Simulation summary

DFT-LDA predicts that a sheet of CuP2BiSe6 (space group R-3) (2 layers) has a theoretical band gap of 1.22 eV. Experimentally, bulk CuP2BiSe6 (P-31c) has a band gap of 1.2 eV (powder, 295 K, diffuse reflectance).

GGA-PBEsol gives Ag2 Li1 P1 Se4 (space group I4̄2m) a strong optical absorption onset E_onset at 10 μm⁻¹ of 1.633 eV, an optical reflectivity at a wavelength of 589 nm of 26.22 %, a refractive index at a wavelength of 589 nm of 2.886, an optical extinction coefficient at a wavelength of 589 nm of 0.738, a refractive index at a wavelength of 193 nm of 2.100 and an optical extinction coefficient at a wavelength of 193 nm of 1.501.

r²SCAN+SOC gives the (100) surface of HfNi7As2 (space group I4/mmm) (3.7 Å film) a density of states within about 0.2 eV of the Fermi energy of 0.399 states/eV per atom.

r²SCAN gives Sr_Cs in Cs₂AgAuTe₂ (cesium silver gold telluride) (space group P6̄m2) (1 of 8 replaced) a lattice parameter a of 4.851 Å, a lattice constant c of 10.71 Å, an average distance from the dopant site to its 12 nearest neighbors of 3.754 Å and a relative change in volume per atom of -2.602 %.

GGA-PBEsol gives HfMoN (hafnium molybdenum nitride) (space group P3m1) a density of states within about 0.4 eV of the Fermi energy of 0.343 states/eV per atom.

DFT-LDA predicts that a slab model of the (101̄1) surface of AlB₂ (aluminum boride) (approx. thickness 10 Å, Ti instead of the outermost Al) has a theoretical band gap of 0.00 eV.

r²SCAN predicts that the (010) facet of Ag-Cu-In compound Ag₄CuIn (space group Amm2) (d_slab = 4.4 Å) has a mean nearest-neighbour distance of 2.708 Å, a slab thickness between the outermost nuclei of 3.443 Å and a closest atom–atom distance of 2.328 Å.

HSE predicts that Li₂Ba₂BiSb (lithium barium bismuth antimonide) (space group Imma) has an atomic volume of 31.7 Å3/atom.

AM05 predicts that HfSi₂ (hafnium silicide) (space group C2/c) has a density of states within about 0.4 eV of the Fermi energy of 0.269 states/eV per atom.

GGA-PBEsol gives BaAl₂S₄ (barium aluminum sulfide) (space group I422) an atomic volume of 24.7 Å3/atom.

MACE-MPA-0 (machine-learned potential) gives V_O (q = 0) (next to 1 Si and 2 Ti) in Hf1 O8 Si1 Ti2 (space group P2) (24-atom host supercell, chemical potentials taken from the elemental phases) an energy of formation of 5.17 eV.

optB88-vdW predicts that Rh_Nb in NbO (niobium oxide) (space group Pm3̄m) (x_Rh = 16.7%) has a density of states within about 0.4 eV of the Fermi energy of 0.398 states/eV per atom.

GGA-PBEsol gives Lu4C3 (space group I-43d) an orientationally averaged effective hole mass (harmonic average) of 0.113 m_0, a Voigt–Reuss–Hill shear modulus of 46.91 GPa, a VRH Young's modulus of 122.3 GPa, a C11 of 176.5 GPa, a C12 of 67.43 GPa and a C44 of 42.42 GPa.

GGA-PBEsol predicts that Mo_W (q = 0) (next to 7 Mo and 1 W) in W-Mo compound W₃Mo₁₃ (space group Amm2) (supercell of 32 atoms) has a density of states within about 0.4 eV of the Fermi energy of 0.653 states/eV per atom.

r²SCAN+SOC predicts that RbCrSe₂ (rubidium chromium selenide) (space group R3m) has a maximum local spin moment of 3.213 μ_B and a maximum absolute local orbital moment of 0.003 μ_B.

HSE gives Ni substituting for Cu in CuHg2InS4 (space group Pmn21) (1 in 4) a theoretical widest DOS gap near the Fermi level E_F of 0.371 eV, a theoretical HOMO-LUMO gap of 0.371 eV, a net spin magnetic moment per cell of 1 μ_B and a maximum local spin moment of 0.931 μ_B.

PET-OMat-S (machine-learned potential) gives Pd₄As (palladium arsenide) (space group P4̄2₁c) a ΔE_f of -0.29 eV/atom.

PET-OMat-S (machine-learned potential) gives the Nb-V-Ru compound Nb₄VRu (space group P4/mmm) a minimum optical phonon frequency ω_min at the Γ point (imaginary modes negative) of 75.87 cm-1.

HSEsol gives the (010) surface of LaPTe (space group Pnma) (4.0 Å film) a theoretical E_g (direct) of 1.182 eV.

r²SCAN+SOC predicts that Al_Sc (q = 0) (next to 8 Al) in Sc-Ag-Al compound Sc₄AgAl₃ (space group Pmmm) (supercell of 32 atoms) has a density of states within about 0.4 eV of the Fermi energy of 0.613 states/eV per atom.

HSE gives As_O (site 1 of 3) in Ta₂O₅ (tantalum oxide) (space group Pmmn) (x_As = 10%) (remark: doubtful: the moment doesn't fit the electron count, so bands are partly filled on this k-mesh) a theoretical HOMO-LUMO gap of 0.000 eV, a net spin magnetic moment per cell of 0.500 μ_B and a maximum local spin moment of 0.240 μ_B.

GGA-PBEsol gives the Mo-W-Rh compound Mo₃WRh₈ (space group Cm) a theoretical band gap of 0.00 eV.

HISS predicts that a Br1 F3 Rb1 Sb1(010) slab (space group P1̄) (d_slab = 6.8 Å) has a theoretical E_g (direct) of 5.607 eV.

HSE predicts that v_C (q = 0) (site 5 of 6) in Nb₃WV₂C₆ (niobium tungsten vanadium carbide) (space group Pm) (supercell of 24 atoms) has a density of states within about 0.4 eV of the Fermi energy of 0.300 states/eV per atom.